First-principles data

formula  space group  case  functional  remark  maximum zone-center phonon frequency (no LO-TO splitting) [1/cm]  experiment
tetragonal Au₂RhSc  P4/mmm, no. 123  +3% uniaxial strain along [110], other dimensions held  DFT-r2SCAN  without LO-TO splitting  211  -
Sn3Si2Ge  Imm2  -  DFT (LDA)  without LO-TO splitting  388  -
tetragonal Ru₂LaSiAs  I4mm, no. 107  at 4 GPa  DFT-r2SCAN  without LO-TO splitting  384  -
zinc-blende aluminium antimonide  -  +2% uniaxial strain along [110], other dimensions held  DFT-PBEsol  without LO-TO splitting  307  unstrained AlSb (F-43m): highest zone-centre phonon 319 cm⁻¹ (infrared reststrahlen reflectivity)